1. Cu4La3Sn4 [Immm, orthorhombic], (110) surface plane: r2SCAN E_ad (intact H2, r2SCAN) -0.15 eV
2. CrSiTe3 [R-3]: HSE06 calculated lowest direct bandgap 1.28 eV [observed: smallest direct gap = 1.2 eV]
3. Rb2La2Ti3O10 [P21/c]: r2SCAN calculated band gap 2.73 eV
4. Nb4Pt3Ru [I4/mmm, tetragonal]: r2SCAN shear modulus G 107 GPa, elastic modulus 281 GPa
5. O40PaTa8V7 [Cm, monoclinic]: r2SCANh calculated band gap 3.54 eV
6. Br4Li2Sr [P4_122, tetragonal]: a learned potential, on a structure that the potential relaxed and DFT didn't V_MLIP (MLIP-relaxed geometry, not DFT-relaxed) 28.10 Å³ per atom, formation energy from a machine-learning potential on its own relaxed structure without DFT relaxation -2.038 eV atom⁻¹, MLIP energy above competing phases (MLIP-relaxed structure, no DFT relaxation) 43 meV atom⁻¹
7. As2BaZn2 [P-3m1, trigonal]: HSE06 calculated band gap 0.95 eV [observed: As2BaZn2 (tetragonal ThCr2Si2-type (beta), I4/mmm): band gap = 0.23 eV (ceramic, four-probe dc conductivity)]
8. NaTa(BO3)2 [R-3], (0001) surface: band alignment in G0W0 (on r2SCAN's bands) ionisation potential of the most stable crystal face from one-shot GW 7.38 eV, one-shot GW electron affinity at the most stable facet 0.61 eV
9. Ga6O14Pb5 [Cmc2_1, orthorhombic]: r2SCAN crystallographic density D_x 7.29 g cm⁻³, energy relative to competing phases 54 meV atom⁻¹, cohesive energy of the solid 4.53 eV atom⁻¹
10. B2F14NiZn2 [P-3, trigonal], temperature: 400, phases: crystal: r2SCAN+rVV10 mean atomic volume of the crystalline phase from first-principles MD at 400 K 11.63 Å³ per atom
11. Ta10MoB4C9 [P-3m1]: r2SCAN calculated band gap 0.00 eV
12. Mg3O4Zn [I4/mmm, tetragonal]: a hybrid's calculation of manganese's light (HSE06 ΔSCF on r2SCAN+U's structure, scaled to measurement) emission energy E_em of Mn²⁺ 1.67 eV
13. LaO3Y [Ibca, orthorhombic]: r2SCAN+U, at the ground state's structure estimated E_C − E_5d(Ce³⁺) 0.43 eV
14. NaO6PaSrZr [R3, rhombohedral]: r2SCAN self-trapped electron level depth 1.98 eV, self-trapping energy E_ST for electrons 1.00 eV, electron self-trapping energy at a metal or metalloid site 1.00 eV
15. C2Hf3In2 [P-3m1, trigonal], (0001) surface plane: PBEsol specific surface energy 0.75 J/m²
16. N4P2Sn [Cmm2, orthorhombic]: r2SCAN+rVV10 calculated band gap 3.23 eV
17. F15Ga2H12MgN3Zn4 [C2, monoclinic], (001) surface plane: r2SCAN specific surface energy 0.45 J/m²
18. AuBa6Bi5Cl30 [P-1, triclinic]: HSEsol cell volume per atom 32.2 Å³ per atom
19. Ba2O7Sr2 [Pmma, orthorhombic]: HSE06 calculated band gap 4.49 eV
20. Hf3Mg2O12Zr2 [P-1, triclinic]: r2SCAN net spin moment 0.00 μ_B/atom
21. B12Ni11Pt2 [C2/m, monoclinic]: r2SCAN E_form -0.22 eV atom⁻¹
22. AgRa6S5 [Cmcm, orthorhombic], (111) surface plane: r2SCAN+rVV10 specific surface energy 0.44 J/m²
23. GeOsSm [I4/mmm, tetragonal]: r2SCAN shear modulus G 60 GPa, elastic modulus 148 GPa
24. Cu2GeMgO4 [Pc, monoclinic]: HSE06 calculated lowest direct bandgap 1.71 eV, bandgap calculated with spin–orbit coupling (SOC) 1.48 eV